Calculations on S1 Ta1 Te1 (F-43m, no. 216) with revPBE yield an atomic volume of 25.7 Å³/atom.
Calculations on LuTaO<sub>4</sub> (lutetium orthotantalate) (Cmmm, no. 65) with r²SCAN yield an atomic volume of 12.9 Å³/atom. In the lab, LuTaO4 (P2/c) shows a volume of 11.92 Å³/atom (diffraction).